Computed values

(010)-oriented monoclinic WMoSi₄ surface (P2₁/m, monoclinic), t_film = 9.0 Å | DFT-PBE (remark: doubtful: it includes the strain energy of another functional's geometry) | surface energy γ 2.31 J/m^2
2H-WS₂ (P6₃/mmc, hexagonal), free-standing 2D crystal, 1-layer-thick film | DFT (LDA) | electron affinity (EA) 3.89 eV [expt.: WS2 (R3m): electron affinity = 3.62 eV (film, 1 layer, inverse photoemission with UPS)]
(100)-oriented orthorhombic In₂Al₃P₅ surface (Imm2, orthorhombic), t_film = 6.0 Å | MACE-MPA-0 (machine-learned potential) | surface energy γ 0.71 J/m^2
(010)-oriented orthorhombic TiAl₂ surface (Cmmm, orthorhombic), t_film = 12.2 Å | revPBE | theoretical band gap E_g 0.00 eV
orthorhombic La₂S₂Te (Fmmm, orthorhombic) | HSE06+D3(BJ) | theoretical band gap E_g 1.83 eV
Mg3P2 (Pn-3m), (111) surface, 13.9 Å film | DFT-PBE | surface energy γ 0.38 J/m^2
NiCuAl3 (P3m1), (11-20) surface, 8.2 Å film | DFT-PBE | DOS near E_F (about ±0.2 eV) 0.334 states/eV per atom
WCrSi4 (C2/m), (100) surface, 15.3 Å film | rev-vdW-DF2 (remark: doubtful: it includes the strain energy of another functional's geometry) | surface energy γ 2.60 J/m^2